First-principles data

Formula; Symmetry; Case; Functional; Remark; Result; experiment
AuNi₃; R3̄m; -; PBEsol; -; atomic volume 12.4 A^3/atom; -
FeGe₂LaPd; F222; biaxially strained by -1.6% in the (001) plane; PET-OMat-S (machine-learned potential); -; atomic volume 18.8 A^3/atom; -
Fe₂PdPt; P4/mmm; biaxially strained by -1% in the (100) plane; optB86b-vdW; -; "D(E) averaged from about 0.2 eV below to about 0.2 eV above E_F 0.642 states/eV per atom; average Fermi velocity 4.106 10⁵ m/s; degree of spin polarisation around E_F -50.82 %; largest on-site spin moment 2.846 μB; total energy per atom referenced to zero strain 2.368 meV per atom; average in-plane stress (σ_xx + σ_yy)/2 (tensile > 0) -2.813 GPa"; -
AlO₃V; R32; biaxially strained by +1.5% in the (0001) plane; PBEsol; -; "degree of spin polarisation around E_F 99.98 %; largest on-site spin moment 1.826 μB; total energy per atom referenced to zero strain 5.398 meV per atom; average in-plane stress (σ_xx + σ_yy)/2 (tensile > 0) 6.583 GPa"; -
NiSb; P63/mmc; started as wurtzite; LDA; doubtful; average Fermi velocity 5.767 10⁵ m/s; -
B-phase vanadium dioxide; -; +1.6% equibiaxial strain in (001), other strain components zero; PBE; doubtful; total energy per atom referenced to zero strain 7.890 meV per atom; -
CGaGeTa; P3m1; biaxially strained by -2% in the (0001) plane; PBE; -; "lattice constant a 3.281 Å; unit cell dimension c 14.59 Å; density ρ 8.185 g/cm3; average nearest-neighbor distance 2.209 Å; minimum first-shell distance around Ga 1.966 Å; maximum distance from Ga to its first-shell neighbors 2.642 Å"; -
FInMnO₅Sr₂; Pmmm; -; HSEsol; not the ground state; computed band gap 0.00 eV; -
AlLa₂O₆Sc; R3̄; biaxially strained by +1.6% in the (0001) plane; PBEsol; -; static ε_r 33.3; -
Ca₂O₆SnTi; P4/mmm; -; r²SCAN; doubtful: it includes the strain energy of another functional's geometry; E_f -2.89 eV atom⁻¹; -
Br₂MnP₂W; P6̄m2; -; rev-vdW-DF2; -; E_f -0.32 eV atom⁻¹; -
IrCo2Si6; P-3m1; -; MACE-MPA-0 (machine-learned potential); without LO-TO splitting; top zone-centre optical mode 377 cm⁻¹; -
CHf₂N₂Zr₂; R3m; -; SevenNet-l3i5 (machine-learned potential); -; E_f -1.28 eV atom⁻¹; -
Hf₃O₈Sn; P3m1; biaxially strained by +1.5% in the (0001) plane; PBE0@PBE; -; computed min. direct gap 6.326 eV; -
AlInP₂; P4̄m2; biaxially strained by -0.5% in the (001) plane; PBE; -; static ε_r 12.1; -
AlInO₃; R3c; biaxially strained by +0.75% in the (0001) plane; PBEsol; -; "lattice constant a 5.189 Å; unit cell dimension c 13.27 Å; density ρ 6.114 g/cm3; average nearest-neighbor distance 1.943 Å; minimum first-shell distance around O 1.901 Å; maximum distance from O to its first-shell neighbors 2.292 Å"; -
SiO2; P6222; +0.5% biaxial strain in the (0001) plane; PBEsol; -; computed band gap 5.55 eV; unstrained SiO2 (phase not stated): band gap = 9.0 eV (indirect)
AlAsGa₂InP₃; Ima2; -; PET-OMat-S (machine-learned potential); -; configurational energy (Pm ordering taken as zero) -6.444 meV per atom; -
NiO₄Te; P2₁/c; -; PBE+U; -; "lattice constant a 5.621 Å; cell parameter along the b axis 4.720 Å; unit cell dimension c 5.644 Å; conventional unit-cell parameter β 113.6 °"; a = 5.547 Å (powder X-ray diffraction, on the paper's own axes)
InSe₄Ta₄Te₄; F4̄3m; -; r²SCAN; -; E_f -0.66 eV atom⁻¹; -
HfO₈Si₂Zr; P2; -; LAK; -; computed min. direct gap 4.758 eV; -
AlNbO₄ (aluminum niobate); P2₁; -; PBE; doubtful; harmonic average of the effective mass of holes over crystal directions 2.392 m0; -
GeS (germanium monosulfide); -; 2D form, cell parameters taken from GeSe; PBEsol; -; "average nearest-neighbor distance 2.364 Å; z_max − z_min of the atomic positions 2.392 Å; mean bond length between the S site and its 3 nearest neighbours 2.496 Å"; -
Ag₂Se (silver selenide); Fm3̄m; biaxially strained by -2.4% in the (001) plane; r²SCAN; -; atomic volume 21.7 A^3/atom; unstrained Ag2Se (P212121): volume = 19.80 Å³/atom (diffraction)